We ran MACE-MPA-0 (machine-learned potential) on PbGeSi$_{3}$ [C2/m] and found that its lowest zone-centre optic mode frequency (negative when imaginary) is 42.19 cm^-1. When Ba2PtCu [R3m] is calculated with DFT (r2SCAN), the a is 4.497 angstrom, the lattice parameter c is 25.34 angstrom, the mass per unit volume is 5.987 g/cm^3, the average nearest-neighbor distance is 2.940 angstrom, the shortest center-to-vertex distance in the Pt coordination polyhedron is 2.596 angstrom and the largest Pt–ligand distance in the first coordination shell is 2.596 angstrom. We ran DFT (PBEsol) on BaSrAu3 [Amm2] (at 2 GPa) and found that its calculated bandgap energy is 0.00 eV. We ran rMS-RPBEl on TaMn2Ga [P4/mmm] and found that its atomic volume is 13.3 A^3/atom. We ran PET-OMat-S (machine-learned potential) on Ba$_{2}$P$_{2}$O$_{5}$ [P4/mmm] and found that its lowest zone-centre optic mode frequency (negative when imaginary) is -675.0 cm^-1. When CaPd$_{5}$AlGa [Fmm2] is calculated with DFT (r2SCAN), the atomic volume is 15.8 A^3/atom. We ran WC on Li$_{3}$AuCl$_{4}$ [R3m] (remark: without LO-TO splitting) and found that its highest optical phonon frequency at Γ is 441 cm^-1. We ran DFT (r2SCAN) on Ru3OsTe4Se4 [C2/m] (+0.75% uniaxial strain along [100]) and found that its calculated bandgap energy is 0.00 eV. We ran LAK on Sr2Ti2O5 [P4/mmm] and found that its E$_{f}$ is -3.22 eV per atom. We ran PBEsol+DMFT on ordered Zr$_{1.5}$Ti$_{1.5}$Pb [P-6m2] and found that its maximum dynamically screened moment of a d shell in the paramagnetic state is 0.391 Bohr magnetons, its max. d-shell μ$_{inst}$ is 1.710 Bohr magnetons and its QP mass enhancement is 1.257. When LuZrNO$_{2}$ [I2$_{1}$2$_{1}$2$_{1}$] (at 8 GPa) is calculated with hybrid DFT (HSE06), the calculated E$_{g}$^dir is 4.053 eV. We ran DFT (LDA) on Ca$_{2}$Al$_{2}$Te$_{5}$ [P-3m1] and found that its atomic volume is 31.0 A^3/atom. We ran HISS on Ca$_{2}$Co$_{3}$Cd [R-3m] (spins parallel) and found that its magnetization M is 0.83 Bohr magnetons per atom. We ran DFT (PBEsol) on SrAg2F8 [I422] and found that its hole effective mass (harmonic mean over directions) is 2.885 m_e and its median energy of optical excitations is 4.863 eV. When Hg$_{4}$ZnSeTe$_{4}$ [R3m] is calculated with Stillinger-Weber (force field), the K$_{0}$ is 46 GPa. We ran HSE06+D3 on ordered Zr$_{0.75}$Ti$_{0.25}$S$_{2}$ [R-3m] (at 3 GPa) and found that its calculated bandgap energy is 0.91 eV. When Cs$_{2}$Ca$_{2}$AsSb [P4mm] is calculated with DFT (r2SCAN), the electron effective mass is 0.34 m_e. We ran GFN1-xTB (tight binding) on WS$_{2}$ [P-6m2] (at 1.5 GPa) (remark: doubtful: it relaxed to a cell whose proportions differ from the given one's by over 8%) and found that its calculated E$_{g}$^dir is 2.304 eV. Experimentally, WS2 (P63/mmc) at ambient pressure has a smallest direct gap of 2.0 eV (300 K, A exciton transition energy, exciton binding not added). We ran hybrid DFT (HSE06) on B2CSe [I-42d] and found that its atomic volume is 9.7 A^3/atom. When Fe$_{9}$Co$_{2}$Ni [P4/mmm] is calculated with DFT (r2SCAN), the DOS near E$_{F}$ (about ±0.4 eV) is 0.467 states/eV per atom, the spin polarisation in the vicinity of the Fermi level is -43.67 %, the G$_{H}$ is 100.2 GPa, the aggregate Young's modulus Y (VRH) is 254.8 GPa, the c$_{11}$ is 332.5 GPa and the c$_{12}$ is 86.29 GPa. When BiOF [R-3m] is calculated with HSE06+D3(BJ), the calculated bandgap energy is 4.02 eV. Measurements on BiOF (P4/nmm) find a band gap of 3.4 eV. We ran hybrid DFT (HSE06) on Ga$_{7}$AlAs$_{2}$Sb$_{6}$ [R3m] and found that its calculated E$_{g}$^dir is 0.160 eV. When TaW$_{3}$S$_{7}$Te [P3m1] (+3% uniaxial strain along [11-20]) is calculated with OFR2, the calculated bandgap energy is 0.00 eV. We ran r2SCAN+rVV10 on Sn2HfGeO6 [R3] and found that its electron effective mass is 0.89 m_e. We ran DFT (PBEsol) on CdGaAsSe [R3m] (on the lattice of CdGaSbSe) and found that its c$_{44}$ is 22.37 GPa, its Hill-averaged Poisson ratio is 0.200, its isotropic aggregate V$_{P}$ is 3.634 km s⁻¹, its isotropic aggregate V$_{S}$ is 2.226 km s⁻¹ and its Debye temperature from elastic constants is 239.9 K. We ran DFT (LDA) on MoO$_{3}$-II (+4.5% shear strain between [100] and [010]) (remark: doubtful) and found that its electron effective mass is 1.06 m_e. We ran PET-OMat-S (machine-learned potential) on Y$_{4}$AuAl$_{3}$ [Pmm2] and found that its K$_{0}$ is 63 GPa. When Al$_{4}$Si$_{2}$SeS [P1] is calculated with PET-OMAD-S (machine-learned potential), the atomic volume is 22.5 A^3/atom. When SrSnO$_{3}$ [Imma] (+2% biaxial strain in the (100) plane) is calculated with hybrid DFT (HSE06), the atomic volume is 13.6 A^3/atom. In the lab, unstrained SrSnO3 (Pnma) shows a volume of 13.07 Å³/atom (diffraction). When PtAgRu$_{6}$ [P2/m] is calculated with WC (remark: doubtful: it includes the strain energy of another functional's geometry), the E$_{f}$ is 0.18 eV per atom. When Ba5Ga5Sn [P-6m2] (+3.6% biaxial strain in the (0001) plane, other dimensions held) is calculated with r2SCAN+D3(BJ), the calculated bandgap energy is 0.00 eV. We ran hybrid DFT (HSE06) on CsK$_{2}$Cr$_{3}$Te$_{6}$ [C2/m] (spins alternating (100) planes) (remark: doubtful: it includes the strain energy of another functional's geometry) and found that its energy relative to the FM-initialized state is 84.53 meV per Cr atom.